rev-vdW-DF2 predicts that o-SiP has a volume of 20 Å³/atom. When it is measured, the volume is 20.64 Å³/atom (293 K, diffraction).